First-principles data

Ge2SiN4 (space group P21/m), C substituting for N (site 1 of 4), 1 in 16 by HSE06@PBE (remark: doubtful) => calculated largest energy gap near the Fermi level 1.821 eV
B2 rubidium bromide by PBE => calculated electronic band gap 4.2 eV; vs measured: RbBr (Fm-3m): band gap 7.2 eV
monoclinic BiSbSeTe2 (space group Cm), (010) facet, t_film = 8.5 Å by LDA => valence band maximum below the vacuum level 4.9 eV
cubic AlAgCs2Cl6 (space group Fm-3m), substitutional tin impurity at the aluminum site (Sn_Al), 1 in every 4 substituted by B3LYP => calculated largest energy gap near the Fermi level 2.337 eV, calculated electronic gap between occupied and empty levels 0.939 eV, net magnetic moment of the simulation cell (spin only) 1 μB, largest on-site spin moment 0.223 μB
monoclinic Sb3AsO6 (space group P21) by PBE+D3 => CBM effective mass 1.07 m_0
C1b PtMnSb, substitutional tin impurity at the antimony site (Sn_Sb), 1 in every 8 substituted by PET-OMat-S (machine-learned potential) => substitution energy -0.1 eV
tetragonal BiInCuZr (space group P4/nmm), (100) facet, t_film = 4.2 Å by PW91 (remark: doubtful: it includes the strain energy of another functional's geometry) => surface energy γ 0.5 J/m2
trigonal MoTiN2 (space group P-3m1), (10-10) facet, t_film = 9.8 Å by PBEsol => work function φ 4.3 eV